* hexagonal CrRh₂ (#194), +2% biaxial strain in the (11-20) plane: HSE06 volume 13.2 Å³ per atom
* trigonal AuRu (#164): PBEsol volume 15.3 Å³ per atom
* monoclinic Cd₂HgPbSTe₃ (#6): LDA volume 33.5 Å³ per atom
* α-vanadium(V) oxide (#59): r²SCAN+rVV10 volume 12.3 Å³ per atom; vs measured: volume 12.80 Å³/atom (292 K, diffraction)
* orthorhombic Al₂PSb (#26): PET-OMat-S+D3(BJ) (machine-learned potential) volume 24.3 Å³ per atom
* tetragonal AlCo₂Si (#123): PET-OMat-S (machine-learned potential) volume 11.1 Å³ per atom
* orthorhombic Cd₂MgSe₄Zn (#25): vdW-DF-cx volume 26.3 Å³ per atom
* NiAs-type TiAs (P63/mmc): r2SCAN volume 17.6 Å³ per atom
* monoclinic tritin tetroxide (#14), +2.4% biaxial strain in the (100) plane: rVV10 volume 17.7 Å³ per atom
* hexagonal CuNTi₃ (#194): PBEsol volume 13.0 Å³ per atom
* orthorhombic Cd₂Se₃Zn (#24): r2SCAN volume 23.8 Å³ per atom
* W3Mn (Cmmm): SevenNet-l3i5 (machine-learned potential) (remark: doubtful: it relaxed to a cell whose proportions differ from the given one's by over 8%) volume 14.9 Å³ per atom
* orthorhombic Cu₂La₄LiSi₄Zn (#44): BEEF-vdW volume 22.2 Å³ per atom
* monoclinic AuGa (#11): r2SCAN volume 17.7 Å³ per atom; vs measured: AuGa (Pnma): volume 17.14 Å³/atom (diffraction)
* trigonal AgAuIn₂Pd (#156): MACE-MPA-0 (machine-learned potential) volume 21.1 Å³ per atom
* trigonal Cs₂H₆Sn (#164): LDA volume 16.1 Å³ per atom